Simulation summary

| compound | symmetry | system | method | cell volume per atom [Å3/atom] | measured |
|---|---|---|---|---|---|
| antiferrodistortive strontium titanate | - | (001) plane strained biaxially by -2.4% | PET-OMat-S (machine-learned potential) | 12 | unstrained SrTiO3 (I4/mcm): volume = 11.84 Å³/atom (diffraction) |
| Co2NiSi6 | #71 | - | PBE | 13 | - |